Calculated properties

- USb (Fm3̄m, No. 225), (001) surface plane, 9.1 Å thick: PBEsol+SOC density of states within about 0.2 eV of the Fermi level 3.433 states/eV per atom, largest spin moment on one atom 2.055 μB, largest orbital moment on one atom, in size 3.346 μB
- ZrSn₃S₆Se₂ (P3m1, No. 156), P dopant on a S site (PS) (site 4 of 6), 1/18 substitution: rVV10 net spin moment of the cell 1 μB, largest spin moment on one atom 0.362 μB
- InAl4N5 (Imm2), neutral In vacancy, 50-atom cell: PBEsol computed widest gap near the Fermi level 1.596 eV, computed gap between filled and empty levels 0.350 eV; vs measured: Al0.8In0.2N (alloy, P63mc): band gap 4.24 eV (film, along c, 300 K, spectroscopic ellipsometry)
- Mg₆RhPt (C2/m, No. 12), neutral antisite Pt on the Mg sublattice (PtMg) (4-fold site), 32 atoms/cell: PBEsol mean outward shift of the defect site's first shell of neighbours -0.065 Å, largest shift of a host atom 0.141 Å